DFT results

VCoP2 in P63/mmc
functional: r²SCAN
formation energy per atom: -0.6 eV atom⁻¹

Mg3GaN in Pm-3m
functional: r²SCAN
net magnetization: 0.0 μB per atom

NaBaLuF6 in P1
functional: r²SCAN
formation energy per atom: -3.9 eV atom⁻¹

Co$_{2}$Ca$_{3}$O$_{6}$ in No. 12
functional: r²SCAN
net magnetization: 0.0 μB per atom
experiment: Co2Ca3O6 (Co2Ca3O6-type chain structure, R-3c): saturation moment per atom 0.4364 μB (magnetization)

Au$_{2}$Li$_{7}$N$_{3}$ in No. 166
functional: HSE06
computed direct gap E$_{g}$^dir: 1.54 eV

Pd$_{9}$SrSb$_{2}$P$_{3}$ in No. 194
functional: r²SCAN
formation energy per atom: -0.6 eV atom⁻¹

tetragonal Pd2ThH in I4/mmm
functional: r²SCAN+rVV10, from the Fermi surface
average plasma frequency ω$_{p}$: 3.97 eV

CeRaN$_{2}$ in No. 194
functional: r²SCAN
computed direct gap E$_{g}$^dir: 1.11 eV

CaCuHg2In2 in Pmma
functional: r²SCAN
formation energy per atom: -0.2 eV atom⁻¹

ThLi$_{2}$As$_{2}$ in No. 164
functional: HSE06
net magnetization: 0.0 μB per atom

ZnLiGe in No. 187
functional: r²SCAN
hyperbolic bandwidth: 0.00 eV
chroma in the L*a*b* color space: 4
lightness L*: 76
a* value: 1
b* component in CIE L*a*b* color space: -3
minimum ħω_p over polarizations: 2.58 eV

RbF$_{3}$ in No. 166
functional: r²SCAN+rVV10
volumetric mass density: 3.72 g/cc
energy relative to the most stable decomposition products: -28 meV per atom
cohesive energy: 2.49 eV atom⁻¹

MoBa$_{2}$O$_{5}$ in No. 33
functional: r²SCAN
volumetric mass density: 6.04 g/cc
energy relative to the most stable decomposition products: -35 meV per atom
cohesive energy: 5.81 eV atom⁻¹

Ca2BeSi2O7 in P-421m
functional: r²SCAN
direction-averaged CLTE at 300 K (full QHA with r2SCAN): 8.1 ppm/K
degree of cancellation of the positive thermal expansivity contribution by negative-γ phonon modes at T = 300 K (r2SCAN meta-GGA): 0.0 %

Sb$_{4}$S$_{5}$I$_{2}$ in No. 5
functional: r²SCAN+rVV10
formation energy per atom: -0.3 eV atom⁻¹

PtS2 in Pnnm, temperature: 300
functional: Boltzmann equation in PET-MAD, on a structure that the potential relaxed and DFT didn't
directionally averaged lattice contribution to the thermal conductivity at 300 K (MLFF + BTE): 11.01 W/(m·K)
κ$_{L}$ along the highest-κ$_{L}$ direction (BTE, MLIP, 300 K): 16.45 W/(m·K)
smallest principal value of the MLIP-based BTE lattice thermal conductivity tensor at 300 K: 7.15 W/(m·K)
lattice thermal conductivity anisotropy ratio κ$_{max}$/κ$_{min}$ at 300 K (BTE, machine-learned potential): 2.30
mean phonon thermal conductivity κ$_{ph}$ at 300 K for isotopically pure material (Boltzmann transport, machine-learned force field): 11.11 W/(m·K)
phonon ⟨Γ/ω⟩ at 300 K (MLIP, BTE): 1.2 %
experiment: PtS2 (P-3m1): thermal conductivity 85.6 W/(m K) (film, 4 nm, in the basal plane, 295 K, optothermal Raman)

TaBa$_{2}$S$_{4}$ in No. 139
functional: r²SCAN+rVV10
computed band gap: 0.0 eV

Zr$_{3}$O in No. 167
functional: r²SCAN+rVV10
volumetric mass density: 6.74 g/cc
energy relative to the most stable decomposition products: -14 meV per atom
cohesive energy: 6.75 eV atom⁻¹
electronic DOS g(E$_{F}$): 0.34 per eV per atom

W$_{3}$NaO$_{9}$ in No. 164, wavelength: 633, thickness: 10
functional: r²SCAN, for the best-conducting or the mean polarisation
lowest plasmon energy for the electric field along the most conductive direction or averaged over directions: 1.74 eV

Y$_{2}$GeCl$_{2}$ in No. 164
functional: r²SCAN+rVV10
volumetric mass density: 4.07 g/cc
energy relative to the most stable decomposition products: -41 meV per atom
cohesive energy: 5.04 eV atom⁻¹

NbLiK$_{2}$O$_{4}$ in No. 38
functional: r²SCAN
maximum thickness-extensional electromechanical coupling k_t²: 45.0 %
maximum longitudinal piezoelectric strain coefficient: 62.9 pC/N
maximum longitudinal piezoelectric stress coefficient: 3.61 C m⁻²
largest thin-film transverse piezoelectric coefficient e31,f: 2.78 C m⁻²
maximum longitudinal piezoelectric voltage coefficient: 143.1 mV m/N
maximum energy harvesting figure of merit e$_{31}$,f²/ε: 18.4 GPa

Ti(SCN)2Cl2 in P-1
functional: r²SCAN+D4
net magnetization: 0.0 μB per atom

Sm$_{2}$O$_{2}$S (samarium oxysulfide) in No. 164
functional: r²SCAN
deformation potential constant for holes: 3.6 eV
hole mobility μ$_{h}$ at 300 K along the second-highest-mobility axis (AMSET): 25 cm2/V·s

WBeN$_{2}$ in No. 186
functional: r²SCAN
electron DOS mass: 7.00 m₀
effective electron mass m$_{n}$* in the direction of lowest mass: 0.63 m₀
electron effective mass in the heaviest direction: 2.54 m₀
splitting between the lowest and next conduction bands at the conduction band minimum: 0.48 eV
m*$_{DOS}$,h: 0.46 m₀
hole effective mass in the lightest direction: 0.36 m₀

Pd$_{2}$MgCaH$_{6}$ in No. 155
functional: PBEsol
computed band gap: 0.0 eV

TiScB$_{4}$ in No. 191
functional: r²SCAN
volumetric mass density: 4.07 g/cc
energy relative to the most stable decomposition products: 2 meV per atom
cohesive energy: 6.59 eV atom⁻¹
electronic DOS g(E$_{F}$): 0.24 per eV per atom

WTe$_{2}$Br in No. 59
functional: r²SCAN+rVV10, from the Fermi surface
average plasma frequency ω$_{p}$: 2.81 eV

Li$_{4}$PCl in No. 88
functional: r²SCAN+rVV10
net magnetization: 0.0 μB per atom

LiCu2Si in Fm-3m
functional: PBEsol
square-wire resistivity ρ (w = 8 nm, T = 300 K): 15.9 μΩ cm

LiCl (lithium chloride) in No. 223
functional: r²SCAN
V/N: 26 Å^3/atom
experiment: LiCl (Fm-3m): volume 17.00 Å³/atom (diffraction)

Sc$_{2}$KAsS$_{2}$ in No. 164
functional: r²SCAN
high-frequency dielectric constant: 8.10
frequency of the lowest-lying optical mode: 105 cm-1
highest optical phonon frequency for q → 0 including the nonanalytic term: 348 cm-1
greatest of the three principal refractive indices: 3.08
largest principal component of the Born dynamical charge on scandium: 4.38 e

kyawthuite (bismuth antimonate) in No. 15
functional: r²SCAN
maximum zone-center phonon frequency without the nonanalytic correction: 774 cm-1
wavenumber of the most intense Raman band in the 120–400 cm⁻¹ region: 157 cm-1
Raman efficiency of the most intense line between 120 and 400 cm⁻¹: 661.6 10⁻⁹ per cm and steradian
differential Raman cross-section per unit volume summed over all non-LO lines between 120 and 400 cm⁻¹: 1142.8 10⁻⁹ per cm and steradian
peak area of the strongest Raman mode in the 120–400 cm⁻¹ region normalized to the area of the entire spectrum: 45 %
experiment: highest zone-centre phonon 783 cm⁻¹ (powder, Raman)